[DFT (r2SCAN)] TiTaSi in Fddd, B(i): binding energy (BE) of one additional B atom = -1.25 eV, V(host + one B atom) − V(host) = 7.2 Å³, change in the cell's net magnetic moment due to a single boron interstitial = 0.00 μB
[the study of adsorption in the RPA (on RPBE's orbitals and structures)] D024 TiPd3 in P63/mmc, (0001) surface: energy of on-top CO relative to the most favourable alternative site in the random-phase approximation = 0.30 eV
[r²SCAN+D4] TaTeS in P21/m, (001) surface: workfunction = 5.33 eV
[DFT (r2SCAN)] BiScSe in P4/nmm: enthalpy of formation = -1.16 eV/atom
[RPA, on RPBE's structures] Ti6C2N in C2/m, (001) slab, sites: 2: adsorption energy of CO in the random phase approximation = -2.30 eV
[DFT (r2SCAN)] antiperovskite Mn3InN, (110) slab: workfunction = 3.88 eV
[r²SCAN+D4] VSe5 in Cmcm: enthalpy of formation = -0.42 eV/atom
[r²SCAN+rVV10] Y5In2O2 in Imma: density = 5.57 g/cc, energy above the lowest-energy combination of other phases = 80 meV atom⁻¹, cohesive energy (E_coh) = 5.34 eV/atom, total density of states (TDOS) at EF = 0.44 per eV per atom
[DFT (r2SCAN)] Ti(SeO3)2 in P-3, NSP calculation: volume = 14.8 Å3/atom; vs measured: Ti(SeO3)2 (P21/c): volume = 13.75 Å³/atom (diffraction)
[DFT (r2SCAN)] Mg3NpN4 in P2/c: maximum atomic magnetic moment μ_max = 1.09 μB, magnetization = 0.00 T, lowest energy among non-FM spin configurations, referenced to FM = -12 meV per magnetic atom
[DFT (PBEsol)] HfNbGe in I4/mmm: G = 64 GPa, Young's modulus = 170 GPa
[rev-vdW-DF2] BiCuO2 in P21/m: density = 7.71 g/cc, energy above the lowest-energy combination of other phases = 15 meV atom⁻¹
[r²SCAN+rVV10] Sc9In3N2 in P-3m1, (10-10) surface: γ_surf = 1.62 J/m²
[hybrid DFT (HSE06)] Ga3SiCN3 in Pm: theoretical bandgap energy = 1.57 eV
[r²SCAN+rVV10] CsBiHgTe3 in Cmcm: density = 6.87 g/cc, energy above the lowest-energy combination of other phases = -19 meV atom⁻¹, cohesive energy (E_coh) = 2.51 eV/atom
[r²SCAN+rVV10] Al2CTe in I-42d: G = 60 GPa, Young's modulus = 148 GPa